{"formula": "FeCrO4", "sg": "I-4", "xc": "r2SCAN", "site magnetic moment (max.) [μ_B]": 3.51, "magnetic polarization J [T]": 0.40, "energy of the lowest non-ferromagnetic order relative to the ferromagnetic state [meV per magnetic atom]": 64}
{"formula": "perovskite CaFeO3", "sg": "Pnma, #62", "lab value": "ordered moment 3.5 μB (for Fe, the larger of two Fe moments, in a spiral model, at 15 K, by neutron diffraction, on a powder)", "xc": "r2SCAN", "remark": "the magnetic order is undecided", "site magnetic moment (max.) [μ_B]": 3.45, "magnetic polarization J [T]": 0.00, "abs((N_↑ − N_↓)/(N_↑ + N_↓)) at EF [%]": 0.0, "energy of the lowest non-ferromagnetic order relative to the ferromagnetic state [meV per magnetic atom]": -2.1}
{"formula": "K2Cr2O5", "sg": "C2/m, #12", "xc": "r²SCAN+U", "site magnetic moment (max.) [μ_B]": 1.49, "magnetic polarization J [T]": 0.00, "energy of the lowest non-ferromagnetic order relative to the ferromagnetic state [meV per magnetic atom]": -47}
{"formula": "Cu4Mn3O8", "sg": "C2/m", "xc": "PBE", "site magnetic moment (max.) [μ_B]": 2.43, "magnetic polarization J [T]": 0.00, "energy of the lowest non-ferromagnetic order relative to the ferromagnetic state [meV per magnetic atom]": -4}